compound, space group, functional, remark, result, experiment
AgLa2O4, I4/mmm, r2SCAN, -, states at the Fermi level per eV per atom of its element (Ag 4d) 0.21; states at the Fermi level per eV per atom of its element (La 5d) 0.003; states at the Fermi level per eV per atom of its element (La 4f) 0.001; states at the Fermi level per eV per atom of its element (O 2p) 0.064, -
AsCdK, P4/nmm, r²SCAN+rVV10, -, field gradient Vzz (K) 0.27 ×10²¹ V/m²; field gradient's asymmetry (K) 0.00; quadrupole coupling size (K) 0.395 MHz; highest NQR line (K) 0.197 MHz; field gradient Vzz (Cd) -0.67 ×10²¹ V/m²; field gradient's asymmetry (Cd) 0.00, -
denningite-type CuMnO10Te4, -, r²SCAN+U, -, theoretical least direct gap 1.46 eV; theoretical band gap with spin-orbit coupling 1.45 eV, -
Sc8SnSb5, I-4, r2SCAN, -, site moments (Sn) -0.08 μB, -
C6H13Cl2NO, P-1, r²SCAN+rVV10, -, electron effective mass 3.10 m_e, -
I2SSeZr, P-1, r²SCAN+rVV10, -, mean Bader charge (Zr) 1.97 e; mean Bader charge (Se) -0.29 e; mean Bader charge (S) -0.62 e; mean Bader charge (I) -0.53 e, -
CuHfS5Sn2, Cmc2_1, r2SCAN, -, "electrons per atom (filled shells, S 3p) 4.6; band centre from the Fermi level (filled shells, S 3p) -2.96 eV", -
AlCaSr2, P4mm, r2SCAN, -, plasma frequency 2.68 eV; rms Fermi velocity 5.92 ×10⁵ m/s; resistivity times mean free path 43.7 ×10⁻¹⁶ Ω m²; lowest plasma frequency 0.35 eV; highest plasma frequency 3.27 eV; resistivity times mean free path along best axis 29.5 ×10⁻¹⁶ Ω m², -
PaS3Th2, P-3m1, r2SCAN, -, states at Fermi level with spin-orbit coupling 1.01 per eV per atom, -
Ca2PtGe, Amm2, r2SCAN, -, states at Fermi level with spin-orbit coupling 0.53 per eV per atom, -
CPSb2Ti4, P-3m1, r2SCAN, -, permittivity at 633 nm (ε1) -2.9; permittivity at 633 nm (ε2) 17, -
Al4Au3Ca2Ge, P-4m2, r2SCAN, -, mean Bader basin volume (Ca) 14.4 Å³; mean Bader basin volume (Au) 35.7 Å³; mean Bader basin volume (Al) 9.6 Å³; mean Bader basin volume (Ge) 26.8 Å³, -
ScGa2AlO6, C2/c, r²SCAN shifted to the HSE06 gap, -, refractive index at long wavelengths 1.85; electronic permittivity 3.41; refractive index at 589 nm 1.87; birefringence at long wavelengths 0.048; birefringence at 589 nm 0.049; Abbe number 47, -
Tl3Ce3GeS8, R-3m, r²SCAN+rVV10, -, formation energy -1.34 eV/atom, -
Au4La3Si2, C2/m, r2SCAN, "metallic, and in good metals electrons carry most of the heat", bulk over shear modulus 2.43; longitudinal sound speed 3.78 km/s; transverse sound speed 1.95 km/s; mean sound speed 2.18 km/s; Debye temperature 226 K; minimum lattice thermal conductivity 0.52 W/(m K), -
AgInS2, R-3m, r2SCAN, -, volume 24.0 Å³/atom, AgInS2 (Pna21): volume = 24.22 Å³/atom (diffraction)
La4Si3Zn, Pmm2, r2SCAN, -, largest spin moment within a sphere 0.18 μB, -
C14H13BrClN3O3, P-1, r²SCAN+rVV10, -, energy above hull 330 meV/atom; cohesive energy 4.86 eV/atom; density 1.80 g/cm³, -
C16H12Cl2CoN8, P-1, r²SCAN+rVV10, -, elastic constant (C44) 2.0 GPa; elastic constant (C55) 9.3 GPa; elastic constant (C66) 7.2 GPa; elastic constant (C14) 1.2 GPa; elastic constant (C15) 1.2 GPa; elastic constant (C16) -0.4 GPa, -
AsF6KRb2, Fm-3m, r²SCAN shifted to the HSE06 gap, -, refractive index at long wavelengths 1.54; electronic permittivity 2.36; refractive index at 589 nm 1.56; Abbe number 41; onset of direct absorption at 1 per μm 5.92 eV; theoretical onset above band gap 0.01 eV, -
CoNb2Si2, Immm, r2SCAN, -, theoretical band gap 0.00 eV, -
BiFePd6, P4/mmm, r2SCAN, -, "electrons per atom (filled shells, Bi 6p) 3.0; band centre from the Fermi level (filled shells, Bi 6p) -4.55 eV", -
BaMgBiH, P3m1, r²SCAN+rVV10 shifted to the HSE06 gap, -, refractive index at 589 nm (across c) 3.77; refractive index at 589 nm (along c) 3.32, -
F14K5Ti3, P4/mnc, r²SCAN+U, -, bulk modulus 32 GPa, -